At the PBEsol level, GaAlSe3 [R-3, #148] (remark: without LO-TO splitting) shows a highest optical phonon frequency at Γ of 312 cm^-1.
At the PET-MAD-S 1.6+D3(BJ) (machine-learned potential) level, SnSiGe2 [P3m1, #156] (+2.4% uniaxial strain along [11-20]) (remark: without LO-TO splitting) shows a highest optical phonon frequency at Γ of 386 cm^-1.
According to PBE, zirconium orthogermanate [P4/mmm, #123] (remark: without LO-TO splitting) has a highest optical phonon frequency at Γ of 654 cm^-1. Experiment gives ZrGeO4 (I41/a) a highest zone-centre phonon of 802 cm⁻¹ (powder, Raman spectroscopy).
According to PBEsol, cubic sodium tetraselenoantimonate [I-43m, #217] (remark: without LO-TO splitting) has a highest optical phonon frequency at Γ of 246 cm^-1.